First-principles data

* ZrSiTe (zirconium silicon telluride), 2D form, +3% uniaxial strain along a shortest lattice vector, other dimensions held: DFT (r2SCAN) (remark: without LO-TO splitting) ω_max(Γ) 336 cm-1
* Zr5Tl (Cmmm), +2.4% biaxial strain in the (010) plane: DFT (r2SCAN) average volume per atom 23.2 Å3/atom
* ordered Sn₀.₅Ge₀.₅S₀.₅Se₀.₅ (P2₁/m), +2% biaxial strain in the (001) plane: GW (G0W0@PBEsol) calculated electronic band gap 1.30 eV
* Pb2 Sr1 Te3 (P3̄m1), on the lattice of SrSn2Te3: DFT (PBEsol) electron band mass 0.16 m₀
* TaMoN2 (P-6m2): DFT (PBEsol) elastic Debye temperature θD 614.1 K
* Li2 Mg1 Pb1 S4 (I4̄2m): r2SCAN-L enthalpy of formation -1.05 eV/atom
* Al2 Eu1 Pt1 (Cmcm): DFT (PBEsol) isotropic aggregate VP 3.819 km s⁻¹, transverse sound velocity vt of the polycrystalline aggregate 2.174 km s⁻¹, elastic Debye temperature θD 265.0 K
* inverse Heusler Fe2CoSi (F-43m): HSE12s (remark: doubtful: the cells may be in different spin or electronic states, so their differences needn't come from the stated change) density of states N(E) averaged over approximately EF ± 0.2 eV 0.812 states/eV per atom, spin polarization near EF -72.92 %, maximum site-projected spin moment 3.138 Bohr magnetons
* Ti6Fe5Al (Immm), at 4 GPa: DFT (r2SCAN) average volume per atom 12.9 Å3/atom
* In3 Ti5 (Cmmm): DFT-LDA average volume per atom 17.4 Å3/atom
* Br (bromine) (I4̄3m): r2SCAN+D3(BJ) average volume per atom 55.7 Å3/atom; vs expt.: Br (Cmce): volume 32.25 Å³/atom (80 K, diffraction)
* Ag1 B2 Li1 S4 (I4̄): DFT (r2SCAN) average volume per atom 15.5 Å3/atom
* SrHfO₃ (strontium hafnate) (Cmcm), +2% uniaxial strain along [100]: HSE06+BSE real part of the complex refractive index at 589 nm with excitonic effects 1.799
* MnFe3 (R-3m), +1.2% uniaxial strain along [0001]: DFT (PBEsol) density of states N(E) averaged over approximately EF ± 0.2 eV 1.217 states/eV per atom, ⟨vF⟩ 2.682 10⁵ m/s, spin polarization near EF 50.91 %, maximum site-projected spin moment 1.998 Bohr magnetons, elastic strain energy 1.653 meV atom⁻¹, σ (uniaxial, tension positive) 3.788 GPa
* Pt8 Rh1 (I4/mmm), -1.5% uniaxial strain along [001]: vdW-DF-cx density of states N(E) averaged over approximately EF ± 0.2 eV 1.894 states/eV per atom
* S1 Se2 (P2₁): rev-vdW-DF2 (remark: doubtful: it relaxed to a cell whose proportions differ from the given one's by over 8%) average volume per atom 25.7 Å3/atom
* ordered Mg₀.₂₅Hg₀.₇₅Se₀.₇₅Te₀.₂₅ (P3m1), +3% biaxial strain in the (11-20) plane, other dimensions held: PET-MAD-S 1.6+D3(BJ) (machine-learned potential) elastic strain energy 16.55 meV atom⁻¹, mean in-plane stress σ∥ (positive = tensile) 2.764 GPa
* SnO₂ (tin dioxide) (Fd3̄m), -2.4% uniaxial strain along [110]: BLYP average volume per atom 16.3 Å3/atom; vs expt.: unstrained SnO2 (P42/mnm): volume 11.91 Å³/atom (diffraction)
* Al2 Ge1 Mg1 N4 (I4̄2m): DFT-LDA average volume per atom 10.8 Å3/atom
* UCu2Si2 (I4/mmm): DFT (PBEsol) density 9.248 g cm⁻³, avg. NN distance rNN 2.473 Å, lattice parameter a 3.907 Å, unit-cell edge length c 9.913 Å, average Cu-site bond length (4 nearest neighbors) 2.354 Å; vs expt.: a = 3.981, c = 9.939 Å (diffraction)
* Ag1 Cu3 Mo2 Ti2 (P4mm): DFT (r2SCAN) enthalpy of formation 0.15 eV/atom
* α-germanium monosulfide: r2SCAN+rVV10 lattice parameter a 10.59 Å, unit-cell parameter b 3.602 Å, unit-cell edge length c 4.419 Å, density 4.126 g cm⁻³, avg. NN distance rNN 2.422 Å, shortest S–X distance (X in the first shell) 2.422 Å; vs expt.: a = 10.481, b = 3.646, c = 4.299 Å (diffraction, on the paper's own axes), density 4.2 g/cm³ (orthorhombic, B16 type)
* Al4 B3 Sb7 (Imm2): DFT (r2SCAN) density 4.840 g cm⁻³, avg. NN distance rNN 2.422 Å, lattice parameter a 4.057 Å, unit-cell parameter b 28.44 Å, unit-cell edge length c 5.903 Å, average distance from the Sb site to its first coordination shell 2.454 Å
* ordered CaMg₀.₅Zn₁.₅Ag₂ (P4̄m2): DFT (PBEsol) density of states N(E) averaged over approximately EF ± 0.2 eV 0.428 states/eV per atom